{"formula": "triclinic CsSe2SnTe", "sg": "P-1, no. 2", "case": "neutral selenium vacancy (V_Se), Se-rich", "xc": "r²SCAN+rVV10", "formation enthalpy [eV]": 1.0}
{"formula": "monoclinic NiO4V (001)", "sg": "C2/m, no. 12", "xc": "the study of adsorption in HSE06+D4 (starting from r²SCAN's structures)", "ΔE_ads(OH) at the HSE06-D4 level [eV]": 2.387}
{"formula": "triclinic Al8CdMg7N8O8", "sg": "P1, no. 1", "xc": "HSE06 hybrid DFT", "calculated fundamental gap including spin–orbit effects [eV]": 3.85, "ρ_calc [g/cm^3]": 3.39, "decomposition energy (negative if stable) [meV atom⁻¹]": 107}
{"formula": "triclinic BrI2In", "sg": "P1, no. 1", "xc": "the study of doping limits (r²SCAN+rVV10, against HSE06's band edges)", "n-type dopability limit below the conduction-band minimum (CBM) [eV]": -0.13}
{"formula": "rhombohedral Dy3S2", "sg": "R-3m, no. 166", "xc": "r2SCAN meta-GGA", "remark": "4f moments left out", "net magnetization [μ_B/atom]": 0.2}
{"formula": "wurtz-stannite CdGeLi2O4 (120)", "xc": "r2SCAN meta-GGA", "E_surf [J/m^2]": 0.7}
{"formula": "AgCuZnSnTe4", "sg": "I-4", "xc": "r²SCAN+rVV10", "ρ_calc [g/cm^3]": 6.00, "decomposition energy (negative if stable) [meV atom⁻¹]": 25, "atomisation energy per atom [eV atom⁻¹]": 3.02}
{"formula": "trigonal Bi3O18Si6Tl", "sg": "P3, no. 143", "case": "spin polarization neglected", "xc": "r²SCANh", "calculated minimum direct band gap [eV]": 2.99, "ρ_calc [g/cm^3]": 5.64}
{"formula": "Pd3Se4", "sg": "Fd-3m", "case": "(111) surface", "xc": "RPBE", "workfunction [eV]": 4.8}
{"formula": "triclinic Hf7O16Ti (01-1)", "sg": "P1, no. 1", "xc": "r²SCAN+rVV10", "remark": "may be polar", "E_surf [J/m^2]": 1.7}
{"formula": "monoclinic Ag2CdSe3SiTe", "sg": "Cm, no. 8", "case": "substitutional cobalt impurity at the silicon site (Co_Si)", "xc": "r²SCAN+rVV10, against HSE06's band edges", "donor ionization energy [eV]": 1.11, "energy of the defect's acceptor level (E_VBM = 0) [eV]": 0.43, "deepest defect level measured from the nearest band edge [eV]": 0.43}
{"formula": "2H-S2W", "case": "substitutional iodine impurity at the sulfur site (I_S)", "xc": "r²SCAN+rVV10, against HSE06's band edges", "donor ionization energy [eV]": 0.41, "energy of the defect's acceptor level (E_VBM = 0) [eV]": 1.48, "deepest defect level measured from the nearest band edge [eV]": 0.41}
{"formula": "hexagonal GeHfRu", "sg": "P-62m, no. 189", "xc": "r2SCAN meta-GGA", "volume per atom [Å^3/atom]": 16}
{"formula": "RbCu2VS4", "sg": "Ama2", "xc": "r2SCAN meta-GGA", "ρ_calc [g/cm^3]": 3.54, "decomposition energy (negative if stable) [meV atom⁻¹]": -19, "atomisation energy per atom [eV atom⁻¹]": 4.11}
{"formula": "triclinic Ag2MoO4", "sg": "P-1, no. 2", "xc": "HSE06 hybrid DFT", "calculated minimum direct band gap [eV]": 2.73, "calculated fundamental gap including spin–orbit effects [eV]": 2.66, "observed": "Ag2MoO4 (Fd-3m): optical gap 3.38 eV (the highest of five samples, the lowest being 3.30 eV, at an unstated temperature, by diffuse reflectance, on a powder)"}
{"formula": "triclinic Be8Cd15O24Ru", "sg": "P1, no. 1", "xc": "r2SCAN meta-GGA", "volume per atom [Å^3/atom]": 12}